Simulation summary

* Fe7Ge3 (space group C2/m): r2SCAN density 8.05 g/cm³, energy above competing phases 61 meV/atom, cohesive energy 4.44 eV/atom, states at Fermi level 0.51 per eV per atom
* Rh$_2$NiF$_9$ (space group P321): r2SCAN net magnetic moment 0.25 μB per atom
* SnGa$_2$MgN$_4$ (010) surface (space group Pc): DD-RSH-CAM, as a correction to r²SCAN+rVV10 ionisation energy by DD-RSH-CAM at the most stable face 6.18 eV, electron affinity by DD-RSH-CAM 3.17 eV
* chalcopyrite CdSiAs$_2$: HSE06 computed least direct gap 1.43 eV, computed band gap with spin-orbit coupling 1.39 eV [observed: band gap 1.6 eV, band gap 1.6 eV (chalcopyrite, 298 K)]